Simulation summary

Formula & Symmetry & Method & Cell volume per atom [Å^3/atom] & measured \\
\hline
HfTeHI & R3m & HSE06+D3 & 22.4 & - \\
Cu3NiTe4 & P-43m & AM05 & 22.8 & - \\
T-NbYO$_{4}$ & - & PBEsol & 12.1 & NbYO4 (C2/c): volume 12.36 Å³/atom (diffraction) \\
PdRhSrP$_{2}$ & I$\bar{4}$m2, #119 & r2SCAN+rVV10 & 16.9 & - \\